Q: What does SevenNet-0+D3(BJ) (machine-learned potential) give for Ba₃ZrTi₂O₉ (P3̄m1)?
A: The volume is 13.6 Å³ per atom.

Task: estimate the LAK result for Sr₂FeBiO₆ (Fm3̄m) (remark: not the ground state; doubtful).
Answer: volume 13.7 Å³ per atom

Experimentally, SnCu (P63/mmc) at ambient pressure has a volume of 19.33 Å³/atom (diffraction).
Task: estimate the DFT-PBEsol result for NiAs-type SnCu (P6₃/mmc) (at 6 gigapascals).
Answer: volume 17.3 Å³ per atom

Task: estimate the SevenNet-0 (machine-learned potential) result for Si3C (P-4m2) (+3.6% biaxial strain in the (001) plane) (remark: doubtful: it relaxed to a cell whose proportions differ from the given one's by over 8%).
Answer: volume 14.9 Å³ per atom

Q: What does DFT-PBEsol give for Zr2Rh4AlSb (R-3m) (+2% biaxial strain in the (0001) plane)?
A: The volume is 16.5 Å³ per atom.

Task: estimate the DFT-PBEsol result for HfSnS₄ (R3̄m).
Answer: volume 21.2 Å³ per atom

Task: estimate the DFT-PBE result for Hf4AlN3 (P63/mmc) (+0.5% biaxial strain in the (0001) plane).
Answer: volume 13.8 Å³ per atom

Task: estimate the DFT-PBEsol result for Au₃Ge (Fm3̄m) (at 5 gigapascals).
Answer: volume 17.0 Å³ per atom

Task: estimate the DFT-PBE result for Sr2ZrMnO6 (P4/mmm) (remark: not the ground state).
Answer: volume 12.8 Å³ per atom

Task: estimate the PET-OMat-S (machine-learned potential) result for HgZnS2 (R3m) (+3% biaxial strain in the (0001) plane).
Answer: volume 24.4 Å³ per atom

Task: estimate the CHGNet 0.3.0 (machine-learned potential) result for YSc2N3 (P-3m1) (+1% biaxial strain in the (10-10) plane).
Answer: volume 12.8 Å³ per atom

Task: estimate the DFT-PBEsol result for Ga7AlP2As6 (R3) (+1.2% biaxial strain in the (0001) plane).
Answer: volume 20.5 Å³ per atom

Q: What does DFT-PBEsol give for HfMoNi (Imma) (under biaxial strain of -1% in the (001) plane)?
A: The volume is 15.4 Å³ per atom.

Measurements on InP (F-43m) find a volume of 25.03 Å³/atom (diffraction).
Q: What does PET-OMAD-S (machine-learned potential) give for wurtzite indium phosphide?
A: The volume is 25.4 Å³ per atom.

Experimentally, unstrained TlTaS3 (Pnma) has a volume of 22.97 Å³/atom (diffraction).
Q: What does DFT-PBEsol give for TlTaS3 (Pnma) (+0.75% uniaxial strain along [100])?
A: The volume is 22.4 Å³ per atom.

Task: estimate the PET-OMAD-S (machine-learned potential) result for CuPt-ordered GaP₀.₅As₀.₅ (uniaxial [112̄0] strain of -2%).
Answer: volume 21.1 Å³ per atom

Task: estimate the DFT-PBE result for MgCu₇O₈ (Pm).
Answer: volume 11.9 Å³ per atom

Task: estimate the DFT-PBEsol result for ordered Ge₀.₈Si₀.₂ (Imma) (under biaxial strain of -1.5% in the (010) plane).
Answer: volume 21.9 Å³ per atom

Q: What does PET-OMat-S (machine-learned potential) give for La₄Mn₃FeSi₄ (Pmm2)?
A: The volume is 20.8 Å³ per atom.

In experiments on unstrained PtTe (R-3m), the volume is 22.65 Å³/atom (diffraction).
Q: What does PBE+D3(BJ) give for PtTe (R3̄m) (under biaxial strain of +1% in the (0001) plane)?
A: The volume is 22.5 Å³ per atom.

Q: What does DFT-PBEsol give for ordered Sn₀.₁₂₅Ge₀.₂₅Si₀.₆₂₅ (P3m1) (at 2 gigapascals)?
A: The volume is 21.7 Å³ per atom.

Task: estimate the PET-OMat-S (machine-learned potential) result for ordered MnS₀.₅Te₀.₅ (Pm) (uniaxial [100] strain of +0.75%) (remark: doubtful: it relaxed to a cell whose proportions differ from the given one's by over 8%).
Answer: volume 26.4 Å³ per atom

Q: What does r2SCAN+D3(BJ) give for pyrochlore neodymium hafnate?
A: The volume is 13.6 Å³ per atom.

Q: What does DFT-PBE give for BaMgS₂O₇ (Ama2)?
A: The volume is 13.4 Å³ per atom.

Measurements on MnCr2O4 (Fd-3m) find a volume of 10.72 Å³/atom (diffraction).
Q: What does MACE-MPA-0 (machine-learned potential) give for MnCr₂O₄ (manganese chromite) (F4̄3m)?
A: The volume is 11.4 Å³ per atom.

Q: What does DFT-PBEsol give for ordered Sn₀.₂₅Si₀.₇₅O₂ (R3m)?
A: The volume is 19.5 Å³ per atom.

Q: What does MACE-MPA-0+D3(BJ) (machine-learned potential) give for ScGaS3 (P3m1) (at 0.5 GPa)?
A: The volume is 20.8 Å³ per atom.

Q: What does PBE+U give for Sr₅Cr₂SbO₁₀ (I4/mmm)?
A: The volume is 14.4 Å³ per atom.

Q: What does MACE-MPA-0+D3(BJ) (machine-learned potential) give for ordered Sc₀.₂₅In₀.₂₅Al₀.₅N (P3m1) (at 4.5 gigapascals)?
A: The volume is 12.2 Å³ per atom.

Experiment gives unstrained CsAu (Pm-3m) a volume of 38.71 Å³/atom (diffraction).
Task: estimate the optB88-vdW result for CsAu (cesium auride) (Pm3̄m) (uniaxial [111] strain of -2.25%).
Answer: volume 37.0 Å³ per atom

Q: What does MACE-MPA-0 (machine-learned potential) give for ScCrFeCoO₆ (R3)?
A: The volume is 10.5 Å³ per atom.

Task: estimate the DFT-PBEsol result for Ag2AuSn (F-43m).
Answer: volume 18.4 Å³ per atom